Computed values

Crystal; Space group; System; Theory; Result; experimental value
MgO (magnesium monoxide); -; +3% equibiaxial strain in (001); DFT-PBEsol; volume per atom 9.7 Å³/atom; unstrained MgO (Fm-3m): volume 9.35 Å³/atom (300 K, diffraction)
rock-salt InN; Fm-3m; +0.75% biaxial strain in the (001) plane; GFN1-xTB (tight binding); "strain energy 1.828 meV per atom; mean biaxial stress (tension positive) 2.279 GPa"; -